First-principles data

Y₃Al (space group Pm3̄m, cubic) / r²SCAN / volume: 27.6 Å³ per atom
HfMoSb4 (space group Cm) / GGA-PBE / volume: 23.4 Å³ per atom
cerium disilicide (CeSi₂) (space group P6/mmm, hexagonal) / r²SCAN / volume: 20.1 Å³ per atom
Ca₂NiMnO₆ (space group R3, rhombohedral) / r²SCAN+U / volume: 11.4 Å³ per atom
AcPtAl (space group P2₁3, cubic) / r²SCAN / volume: 25.7 Å³ per atom
LiAgCuF₄ (space group I4̄, tetragonal) / r²SCAN / volume: 13.2 Å³ per atom
AgNiCl4 (space group P-1) / r²SCAN+rVV10 / volume: 21.4 Å³ per atom
KInI2 (space group R-3m) / r²SCAN / volume: 44.0 Å³ per atom
CrVO₃(OH) (space group Pm, monoclinic) / r²SCAN+U / volume: 8.9 Å³ per atom
BaFeSi4O10 (space group P4/ncc) / r²SCAN+U / volume: 14.4 Å³ per atom; vs experiment: volume 14.19 Å³/atom (diffraction)
Nd₃NiPd₂Sn₃ (space group P6̄2m, hexagonal) / GGA-PBE / volume: 22.8 Å³ per atom
Mn₂FeRuGe₂ (space group P4̄m2, tetragonal) / r²SCAN / volume: 14.9 Å³ per atom